Calculated properties

[PBE+U] RbCoCrF6 (C2/m): energy of formation = -2.87 eV/atom
[MACE-MPA-0 (machine-learned potential)] Pt6GeSi2 (P31m): energy of formation = -0.51 eV/atom
[MACE-MPA-0 (machine-learned potential)] ordered Sc0.6In0.2Al0.2N (R3m): energy of formation = -1.31 eV/atom
[DFT-PBE] Au2InSb (P21/m): energy of formation = -0.12 eV/atom
[DFT-PBEsol] GaAlO3 (Imma): energy of formation = -2.40 eV/atom
[PET-MAD-S 1.6 (machine-learned potential)] Na2S3 (Cmc21): energy of formation = -0.84 eV/atom; vs experimental value: Na2S3 (phase not stated): formation enthalpy = -103.4 kcal/mol, or -0.8968 eV/atom (298 K)
[rev-vdW-DF2] Sn2BiTaO6 (Pmm2): energy of formation = -1.83 eV/atom
[MACE-MPA-0 (machine-learned potential)] Mn3Cu3SbP2 (P-6) (remark: not the ground state): energy of formation = -0.08 eV/atom
[PBE+U] Na3V6O13 (C2/m): energy of formation = -2.38 eV/atom
[DFT-PBE] ordered Sr0.5Ca0.5HfO3 (I-42m): energy of formation = -3.36 eV/atom
[PET-OMat-S+D3(BJ) (machine-learned potential)] zincblende AlN: energy of formation = -1.54 eV/atom; vs experimental value: AlN (P63mc): formation enthalpy = -318 kJ/mol (298 K, Kubaschewski thermochemical tables)
[DFT (LDA)] PbSnS2 (R3m): energy of formation = -0.35 eV/atom